Calculated properties

When Y2CoAgBi2 (R3m) is calculated with LDA (remark: doubtful: the gap is so narrow that the bands may be crossed or inverted), the calculated smallest direct gap is 0.031 eV. We ran WC on cubic perovskite YAlO3 (Pm-3m) (at 2.5 GPa) and found that its calculated band gap is 2.83 eV. We ran MACE-MPA-0 (machine-learned potential) on ordered W0.5Mo0.5GeSi (P4/mmm) and found that its lowest optical phonon at the zone centre (negative if imaginary) is 106.8 cm⁻¹. When Hf3SiO8 (P2/m) (at p = 3 GPa) is calculated with LAK, the mean electron mass is 0.68 electron masses. When ordered Zr0.25Ti0.75Si0.5Ge0.5 (Pm) is calculated with PBEsol, the density of states within about 0.2 eV of the Fermi level is 0.369 states/eV per atom. When GdNi4Si2 (P4_2/mnm) is calculated with PBE+U, the largest spin moment on one atom is 6.910 μB. We ran PBEsol on Li12TeMoN8 (P-4m2) and found that its energy of formation is -0.62 eV per atom. When alpha-germanium(II) telluride (R3m) is calculated with LDA, the calculated band gap is 0.35 eV. Experiment gives it a band gap of 0.6 eV (distorted rock salt). We ran SevenNet-0 (machine-learned potential) on Cd3SSeTe (P3m1) (remark: without LO-TO splitting) and found that its top optical phonon is 204 cm⁻¹. We ran PET-MAD-S 1.6 (machine-learned potential) on KLaC2O6 (Cm) (under biaxial strain of +1.5% in the (001) plane) and found that its energy relative to the unstrained cell is 1.440 meV/atom and its mean in-plane stress, positive in tension is 1.158 GPa. When ordered In0.5Al0.5Sb (F-43m) is calculated with MACE-MPA-0+D3(BJ) (machine-learned potential), the volume is 31.6 Å³ per atom. When an atomically thin sheet of BiSbTe3 is calculated with vdW-DF-cx (remark: without LO-TO splitting), the top optical phonon is 171 cm⁻¹.